Computed values

* antifluorite lithium telluride: the RPA on a second structure type (on r2SCAN's orbitals) ΔE_RPA (rutile − this phase) 127 meV atom⁻¹, unsigned energy difference vs. the rutile (C4) structure type within the RPA 127 meV atom⁻¹
* monoclinic Mg₂Si₂AsP₃ (C2): r2SCAN theoretical density 2.64 g cm⁻³, formation energy with respect to competing phases 3 meV atom⁻¹, atomization energy per atom 3.72 eV atom⁻¹
* alpha-LiAlO2 (R-3m): r2SCAN V/N 8 Å3/atom; vs experiment: LiAlO2 (P41212): volume = 10.43 Å³/atom (345 K, diffraction)
* thortveitite-type magnesium pyroarsenate (C2/m): AFQMC on cohesion (with the RPA's size correction) AFQMC atomization energy per atom 4.71 eV atom⁻¹, ratio of the correlation contribution to the total cohesive energy 43 %
* monoclinic BaSiO₃ (barium metasilicate) (P2₁/c): HSE06 calculated energy gap 6.5 eV
* Ruddlesden–Popper Sr₃V₂O₇ (I4/mmm), no spin: r2SCAN+U V/N 12 Å3/atom
* trigonal HgAs₂O₆ (P3̄1m): r2SCAN net spin moment 0.0 Bohr magnetons per atom
* monoclinic MnZnSb (P2₁/m): r2SCAN formation energy from the elements -0.1 eV atom⁻¹
* orthorhombic BaTeS₃ (Pnma): HSE06 calculated energy gap 2.7 eV
* Nb2VC2 (C2/m): r2SCAN V/N 12 Å3/atom
* B2 iron rhodium: r2SCAN shear elastic modulus 86 GPa, modulus of elasticity 227 GPa; vs experiment: Young's modulus = 170 GPa (measured Young's modulus)
* Mg2GaCr3S8 (R-3m): r2SCAN V/N 19 Å3/atom
* monoclinic Be₂Ge₂As₃P (111̄) surface (C2): r2SCAN γ_surf 1.0 J/m²
* tetragonal Ga₄SnSb₂Te (I4̄2m): r2SCAN+rVV10 V/N 29 Å3/atom
* orthorhombic Mn₂Fe₃Al₃ (Immm): r2SCAN theoretical density 5.66 g cm⁻³, formation energy with respect to competing phases 63 meV atom⁻¹, atomization energy per atom 4.10 eV atom⁻¹, N(E_F) 0.48 per eV per atom
* orthorhombic MgTiVO₄ (Imma), start: HSE06: spin-polarised G0W0@HSE06 (with PBEsol+U's spin-orbit coupling added) E_g (HSE06+G0W0+SOC) 2.28 eV, energy separation between spin-up and spin-down conduction band minima from one-shot GW on HSE06 with spin-orbit interaction 0.04 eV, onset of unoccupied d states measured from E_C (G0W0+SOC, HSE06 starting point) 0.00 eV